1. Ti3NbC2N2 (#65): AM05 average DOS within approximately ±0.2 eV of the Fermi level 0.366 states/eV per atom
2. HfTaAlC (#187): HSEsol average DOS within approximately ±0.2 eV of the Fermi level 0.251 states/eV per atom
3. IrPt (#221): PBEsol+SOC average DOS within approximately ±0.2 eV of the Fermi level 1.640 states/eV per atom
4. Ca2Pt2Ga (#71), cell parameters taken from Ca2Pt2Sn: r²SCAN average DOS within approximately ±0.2 eV of the Fermi level 0.442 states/eV per atom, intraband plasma frequency ωp (isotropic average) 4.718 eV, ρ0λ averaged over transport directions 15.28 10⁻¹⁶ Ω m²
5. TaTiZnGa (#119), cell parameters taken from ZrTiZnGa: rev-vdW-DF2 average DOS within approximately ±0.2 eV of the Fermi level 0.625 states/eV per atom, mean Fermi speed 4.014 10⁵ m/s
6. La3AlO (#221), shear strain of +3.38% between the [110] and [001] directions: r2SCAN-L average DOS within approximately ±0.2 eV of the Fermi level 0.598 states/eV per atom, strain-induced change in total energy 3.371 meV per atom, stress in shear 1.259 GPa
7. CdZnSn2Bi4 (#82), external pressure of 4.5 GPa: r2SCAN+SOC average DOS within approximately ±0.2 eV of the Fermi level 0.095 states/eV per atom
8. Mn2As (#129), +3% strain applied along the [100] axis: PBEsol+SOC average DOS within approximately ±0.2 eV of the Fermi level 1.023 states/eV per atom, maximum site-projected spin moment 3.515 μB, maximum absolute site-resolved orbital moment m_orb 0.017 μB; vs experimental value: unstrained Mn2As (P4/nmm): ordered moment = 3.5 μB (for Mn, neutron powder diffraction)
9. Ag2CuGeTe4 (#121): LDA average DOS within approximately ±0.2 eV of the Fermi level 0.452 states/eV per atom
10. NbPd2 (#71): PBEsol+SOC average DOS within approximately ±0.2 eV of the Fermi level 0.617 states/eV per atom
11. BiAlPAs (#115), cell parameters taken from TlAlPAs: LDA average DOS within approximately ±0.2 eV of the Fermi level 0.201 states/eV per atom
12. IrNiGeSi (Pmn21): GGA-PBEsol average DOS within approximately ±0.2 eV of the Fermi level 0.177 states/eV per atom, shear modulus (VRH average) 94.15 GPa, E_VRH 242.5 GPa, νH 0.288, longitudinal sound velocity vl (polycrystalline) 5.457 km s⁻¹, polycrystalline shear wave velocity 2.979 km s⁻¹
13. Cu3Si (#194): HSE12s average DOS within approximately ±0.2 eV of the Fermi level 0.227 states/eV per atom
14. LaMg (#74), cell parameters taken from LaIn: optB88-vdW average DOS within approximately ±0.2 eV of the Fermi level 1.013 states/eV per atom, mean Fermi speed 3.040 10⁵ m/s
15. Au5Sn (#155): r2SCAN+D3(BJ)-ATM+SOC average DOS within approximately ±0.2 eV of the Fermi level 0.263 states/eV per atom
16. VPd2Au (#123), -1.5% strain applied along the [100] axis: r²SCAN average DOS within approximately ±0.2 eV of the Fermi level 0.827 states/eV per atom, mean Fermi speed 4.382 10⁵ m/s, axial stress under uniaxial loading (tensile positive) -3.840 GPa
17. NbMo (#38): HSE06 average DOS within approximately ±0.2 eV of the Fermi level 0.543 states/eV per atom
18. AlCu3 (#123): rSCAN average DOS within approximately ±0.2 eV of the Fermi level 0.287 states/eV per atom, mean Fermi speed 10.57 10⁵ m/s
19. EuAgBi (#186): HSE06 average DOS within approximately ±0.2 eV of the Fermi level 0.022 states/eV per atom, spin polarisation of the electronic states near the Fermi level 91.46 %, maximum site-projected spin moment 6.995 μB
20. Ta2V2WMo (#99), cell parameters taken from Ta2V2WCr: GGA-PBEsol average DOS within approximately ±0.2 eV of the Fermi level 0.977 states/eV per atom
21. VMo2CrO6 (#146), external pressure of 2 GPa: HSE06 average DOS within approximately ±0.2 eV of the Fermi level 0.277 states/eV per atom
22. Nb3MoRu2 (Cmmm): revTPSS average DOS within approximately ±0.2 eV of the Fermi level 0.751 states/eV per atom
23. Y2CoGa3 (Cm), on the lattice of Y2CoSn3: r²SCAN average DOS within approximately ±0.2 eV of the Fermi level 0.774 states/eV per atom, intraband plasma frequency ωp (isotropic average) 3.016 eV, ρ0λ averaged over transport directions 18.41 10⁻¹⁶ Ω m²
24. PbZn3S2Te2 (#160): v2-sregTM average DOS within approximately ±0.2 eV of the Fermi level 0.219 states/eV per atom
25. HfZr3N (Pm-3m): sX-LDA average DOS within approximately ±0.2 eV of the Fermi level 0.829 states/eV per atom
26. BeAg2PbTe4 (#121): WC average DOS within approximately ±0.2 eV of the Fermi level 0.517 states/eV per atom
27. Ag3Pt4Zn (#139), cell parameters taken from Mg3Pt4Zn: optPBE-vdW average DOS within approximately ±0.2 eV of the Fermi level 0.467 states/eV per atom
28. bcc Ba, (001) plane strained biaxially by +3%, remaining dimensions unchanged: HSEsol average DOS within approximately ±0.2 eV of the Fermi level 1.096 states/eV per atom, mean Fermi speed 4.133 10⁵ m/s, strain-induced change in total energy 7.108 meV per atom, average in-plane stress (tensile positive) 0.537 GPa
29. Mo3Rh2Pt (#187): HSE06 average DOS within approximately ±0.2 eV of the Fermi level 0.675 states/eV per atom
30. Ta3Nb3CN2 (#156): BLYP average DOS within approximately ±0.2 eV of the Fermi level 0.447 states/eV per atom
31. CaCrMnP2 (I-4m2), +3% biaxial strain in the (100) plane: vdW-DF2 average DOS within approximately ±0.2 eV of the Fermi level 0.527 states/eV per atom, spin polarisation of the electronic states near the Fermi level -9.59 %, maximum site-projected spin moment 1.804 μB
32. Zr2N (#164): vdW-DF-cx average DOS within approximately ±0.2 eV of the Fermi level 1.014 states/eV per atom, mean Fermi speed 2.549 10⁵ m/s